Computed values

With r2SCAN, we obtain for SrNiGa6 [#123] a magnetic moment of 0.00 μB per atom. With Boltzmann equation in the hybrid HSE06, we obtain for Ba2CuO3 [#71] a share of the lattice thermal conductivity that is tunnelling between modes in HSE06 at 300 K of 4.00 % and a mean width of the phonons, as a share of their frequency, in HSE06 at 300 K of 3.3 %. Calculations on HgAsP [#92] (temperature: 600, bands: hse06, carriers: electrons, doping: 19) with phonons at Γ and the response to a field (r2SCAN) yield a static permittivity, as AMSET was given it of 17.5 and a polar phonon's effective energy of 13 meV. With Eliashberg theory (on r2SCAN's linear response, with PBEsol's spin-orbit correction), we obtain for TaWB2 [#119] (spin-orbit: if heavy) a superconducting temperature by isotropic Eliashberg theory in r2SCAN, with any correction for spin-orbit coupling of 0.7 K, a superconducting temperature by anisotropic Eliashberg theory in r2SCAN, with any correction for spin-orbit coupling of 0.8 K, an electron-phonon coupling λ of 0.42, a logarithmic mean energy of the phonons that couple of 27.1 meV, a Sommerfeld coefficient γ in r2SCAN, with any correction for spin-orbit coupling of 3.86 mJ/(mol K²) and a London penetration depth without defects in r2SCAN, with any correction for spin-orbit coupling of 48 nm. Calculations on K5Li2Te2 [#129] (compare: mixture) with RPBE yield a band gap in RPBE of 0.00 eV. Calculations on the (0001) surface of MgBeMn2Ga4Mo3O16 [P3m1] with r2SCAN (remark: may be polar) yield a surface energy of 1.24 J/m². Calculations on the (10-10) face of Li2Ag [#191] with PBEsol yield a surface energy of 0.68 J/m². With r2SCAN, we obtain for Li2Rh [#155] a density of 4.95 g/cm³, an energy above competing phases of 19 meV/atom, a cohesive energy of 3.00 eV/atom and a states at Fermi level of 0.51 per eV per atom. Calculations on K11In(PO4)4 [#1] with HSE06 yield a calculated least direct gap of 4.75 eV. With r2SCAN, we obtain for MnSi6C5N2 [#36] a density of 3.54 g/cm³, an energy above competing phases of 40 meV/atom and a cohesive energy of 6.13 eV/atom. With r2SCAN, we obtain for Ra6IrAu [#146] a density of 6.33 g/cm³, an energy above competing phases of -11 meV/atom, a cohesive energy of 2.71 eV/atom and a states at Fermi level of 0.35 per eV per atom. With r2SCAN, we obtain for L12 Pd3Sn [#221] a formation energy of -0.50 eV per atom. Calculations on Cu2MgSiSe4 [#31] with DD-RSH-CAM with spin-orbit coupling yield a calculated band gap of 2.71 eV. Calculations on Pd2PtCdIn2 [#26] with r2SCAN yield a ratio of the second-greatest to the greatest of the three principal plasma energies of 0.97, a share of sunlight that a flat surface absorbs of 28 %, a transmittance of daylight through a film 10 nm thick of 54 %, a plasmonic quality −ε1/ε2 at 800 nm of 4.97, a reflectance at 800 nm of 92 % and a contrast of the reflectance between polarisations at 800 nm of 1 points. Calculations on CoGa2 [#123] with r2SCAN yield a ratio of the second-greatest to the greatest of the three principal plasma energies of 1, a share of sunlight that a flat surface absorbs of 49 %, a transmittance of daylight through a film 10 nm thick of 46 %, a plasmonic quality −ε1/ε2 at 555 nm of 0.00, a reflectance at 555 nm of 37 % and a contrast of the reflectance between polarisations at 555 nm of 8 points. With Boltzmann equation in PET-MAD, on a structure that the potential relaxed and DFT didn't, we obtain for Sn2Ge [#96] (temperature: 300) a share of the lattice thermal conductivity that is tunnelling between modes at 300 K by the Boltzmann equation in a learned potential of 1.19 %, a share of the heat-carrying phonons' scattering that is by four-phonon collisions at 300 K by the Boltzmann equation in a learned potential of 10.6 %, a free path beyond which half of the heat is carried at 300 K by the Boltzmann equation in a learned potential of 210.7 nm, a lattice thermal conductivity along a at 300 K by the Boltzmann equation in a learned potential of 5.92 W/(m K), a lattice thermal conductivity along b at 300 K by the Boltzmann equation in a learned potential of 5.92 W/(m K) and a lattice thermal conductivity along c at 300 K by the Boltzmann equation in a learned potential of 3.99 W/(m K). Calculations on Pb4Bi3 [I-43d] with HSE06, intrinsic part, bands filled at 300 K yield a spin Hall conductivity in HSE06 of 1090 ħ/e S/cm and a spin Hall conductivity in HSE06 with the spin along its own flow of 0 ħ/e S/cm. Calculations on Sr7Al6HfO18 [R-3] with r2SCAN yield a formation energy of -3.24 eV per atom. With r2SCAN, we obtain for LaRh3Ga2 [P6/mmm] a density of 9.29 g/cm³, an energy above competing phases of -70 meV/atom, a cohesive energy of 5.19 eV/atom and a states at Fermi level of 0.53 per eV per atom. Calculations on Fe2Al2As2O9 [#55] (temperature: 300) with Boltzmann equation in PET-OMat, on a structure that the potential relaxed and DFT didn't yield a mean lattice thermal conductivity at 300 K by the Boltzmann equation in a learned potential of 6.89 W/(m K), a lattice thermal conductivity in its worst direction at 300 K by the Boltzmann equation in a learned potential of 4.99 W/(m K), a mean lattice thermal conductivity with one isotope of each element at 300 K by the Boltzmann equation in a learned potential of 6.90 W/(m K), a mean width of the phonons, as a share of their frequency, at 300 K by the Boltzmann equation in a learned potential of 1.70 %, a share of the lattice thermal conductivity that is tunnelling between modes at 300 K by the Boltzmann equation in a learned potential of 8.00 % and a share of the heat-carrying phonons' scattering that is by four-phonon collisions at 300 K by the Boltzmann equation in a learned potential of 5.0 %. With r2SCAN, we obtain for AgCuRh2O4 [#166] a strongest infrared line of 563 cm⁻¹, a strength of the strongest infrared line of 2444 km/mol per formula unit, a strength per volume of all the infrared lines of 31.97 km/mol per Å³, a share of the strongest infrared line in the strength of all of 78 % and a highest vibration at Γ, without the longitudinal shift of 699 cm⁻¹. With a learned potential, harmonic, on a structure that the potential relaxed and DFT didn't, we obtain for NaLi7Be4F16 [#6] (element: Li) a lowest optical phonon at Γ (negative if imaginary) by a learned potential of 40 cm⁻¹, a highest phonon at Γ without the LO shift by a learned potential of 951 cm⁻¹, a lowest phonon among the waves that double the cell (negative if imaginary) by a learned potential of 20 cm⁻¹, a most imaginary phonon (negative, or 0 if there is none) by a learned potential of 0 cm⁻¹, a top of the phonon spectrum by a learned potential of 984 cm⁻¹ and a mean phonon frequency by a learned potential of 375 cm⁻¹. With r2SCAN, we obtain for Li11Pt2Au2 [#123] a magnetic moment of 0.00 μB per atom. With r2SCAN+rVV10, we obtain for K2NiP2 [#63] a volume of 23.8 Å³ per atom. Experiment gives K2NiP2 (Cmcm) a volume of 24.76 Å³/atom (diffraction).